DFT results

At the DFT (LDA) level, V$_2$GeC (P6$_3$/mmc, hexagonal) (remark: the same as without the splitting, since it is a metal in LDA) shows a highest phonon at Γ with LO-TO splitting of 713 cm⁻¹.

According to HSE06+D3, Bi2ZnB2O7 (Pba2) has a lattice constant a of 10.752 Å, a lattice constant b of 10.916 Å and a lattice constant c of 4.866 Å. As measured, Bi2ZnB2O7 (Pba2) has a = 10.823, b = 11.016, c = 4.884 Å (293 K, diffraction, on the paper's own axes).

At the DFT-PBEsol level, palmierite-type barium orthovanadate shows a highest phonon at Γ with LO-TO splitting of 922 cm⁻¹.

At the HSE06+D3 level, NiYSb (F$\bar{4}$3m, cubic) shows a volume of 20.0 Å³/atom. In experiments on it, the volume is 20.96 Å³/atom (diffraction).